Simulation summary

formula	symmetry	case	theory	remark	result	expt.
ordered In0.75Ga0.25N	I-42m, tetragonal	-	r2SCAN+rVV10	-	formation energy per atom -0.26 eV/atom	-
PtZr3	Pm-3n, cubic	-	r2SCAN	-	mass per unit volume 9.66 g cm⁻³; signed distance to the hull of all other phases (positive above) 31 meV per atom; cohesive energy of the solid 6.29 eV/atom; N(EF) 1.21 per eV per atom	-
beta-GaGeTe	-	-	r2SCAN+D4	-	calculated bandgap energy 0.53 eV	-
Mg3Zn5Pt4O16	Cm	-	r2SCAN	-	shear elastic modulus 63 GPa; tensile modulus 168 GPa	-
CdNi4O5	P4/nmm, tetragonal	-	r2SCAN+U	-	net magnetization 0.00 μB per atom	-
AgS2Sc	P3m1, trigonal	-	r2SCAN's harmonic phonons	-	zero-point renormalization of the band gap at fixed lattice parameters (r2SCAN phonons) -111 meV; band gap renormalization at 300 K (fixed lattice, r2SCAN phonons) -150 meV	-
Ca4O5V	I4/m, tetragonal	Va_V^0 center	r2SCAN+U	-	total magnetic moment change ΔM upon vacancy formation 1 μB	-
Sc7Fe6Ga	R-3	-	r2SCAN	-	volume 17.4 Å³/atom	-
BBe2FO4Sr	P31c, trigonal	-	r2SCAN	-	net magnetization 0.00 μB per atom	-
AsHfIr	P-62m, hexagonal	-	r2SCAN	-	volume 16.4 Å³/atom	-
AsCaO20Si3Y7 (11-2)	P1, triclinic	-	r2SCAN	-	E_surf 1.12 J/m2	-
BiLuO4	Pbcm, orthorhombic	-	HSE06+D3	-	volume 12.3 Å³/atom	-
Ag2GeHgS2Se2 (20-1)	C2, monoclinic	-	r2SCAN+rVV10	perhaps lowered by a distortion	E_surf 0.45 J/m2	-
AsIr2 (311)	Fm-3m, cubic	-	r2SCAN+rVV10	-	E_surf 2.10 J/m2	-
Os2SiTi	Fm-3m, cubic	-	r2SCAN	-	mass per unit volume 14.02 g cm⁻³; signed distance to the hull of all other phases (positive above) -73 meV per atom; cohesive energy of the solid 7.10 eV/atom; N(EF) 0.01 per eV per atom	-
AlIrPt8Zn2 (001)	P4/mmm, tetragonal	-	r2SCAN	-	E_surf 1.80 J/m2	-
enargite-type Cu3PSe4	-	-	DD-r2SCANH with spin-orbit coupling	-	minimum direct energy gap less the fundamental gap with the dielectric-dependent hybrid DD-r²SCANH 0.00 eV	-
Nb5P4	I4/m, tetragonal	-	r2SCAN	-	volume 17.9 Å³/atom	-
NaY3Sc4Si3Te	P4/nmm	-	r2SCAN	-	bulk modulus 61 GPa	-
Cs2AuH2	P21/m	(102) surface	r2SCAN+rVV10	-	E_surf 0.23 J/m2	-
FHNa2O12Sb2Te2	Imm2, orthorhombic	-	HSEsol	-	volume 12.8 Å³/atom	-
Hf2(OH)2C (0001)	R-3m, rhombohedral	-	r2SCAN+D4	-	E_surf 0.16 J/m2	-
Ti2AlN	P63/mmc	-	r2SCAN	-	mass per unit volume 4.34 g cm⁻³; signed distance to the hull of all other phases (positive above) -41 meV per atom; cohesive energy of the solid 5.73 eV/atom; N(EF) 0.46 per eV per atom	density = 4.31 g/cm³ (hexagonal H phase, 298 K, calculated from lattice parameters)
NaInO2	R-3m	(10-17) surface	r2SCAN	-	E_surf 0.92 J/m2	-
LaPt2Au3	Imm2	(110) surface	LDA	-	electron work function 5.26 eV	-
Al3Co4Fe	P4/mmm, tetragonal	-	r2SCAN	-	bulk modulus 183 GPa	-
O7P2V	P21, monoclinic	-	r2SCAN+U	-	volume 12.6 Å³/atom	volume = 12.38 Å³/atom (diffraction)
Bi3O4Cl	I23	-	r2SCAN, with faces that a learned potential relaxed and DFT didn't	-	energy of formation of a 5 nm nanocrystal based on surface slabs optimised with an ML potential instead of DFT -1.234 eV/atom	-
BiCu2S4Sb	Pmn21, orthorhombic	-	r2SCAN+D4	-	volume 21.0 Å³/atom	-
AlB4HN4O6Si2	P-1, triclinic	-	G₀W₀@r2SCAN	-	calculated difference between the direct and fundamental G0W0 band gaps without excitonic effects 0.70 eV	-
B16Hg2Ta3V6	Immm, orthorhombic	-	r2SCAN	-	formation energy per atom -0.63 eV/atom	-
AgC8CdLi2 (0001)	P-6m2, hexagonal	-	r2SCAN	-	E_surf 0.12 J/m2	-